DFT results

When AgZnPt2 [P4/mmm] (-3% biaxial strain in (001), no Poisson relaxation) is calculated with MACE-MPA-0 (machine-learned potential) (remark: without LO-TO splitting), the highest Γ-point phonon frequency is 213 1/cm.
When Y3Al2BN6 [P3m1] (on the lattice of In3Al2BN6) is calculated with PBE, the average electron effective mass is 0.29 m0.
When Tc (P63/mmc) is measured, the volume is 14.30 Å³/atom (diffraction). We ran SCAN on hexagonal close-packed Tc and found that its atomic volume is 14 Å³/atom.
We ran r2SCAN on rock-salt SrS [Fm-3m] (+1% uniaxial strain along [001]) (remark: doubtful) and found that its average electron effective mass is 0.42 m0.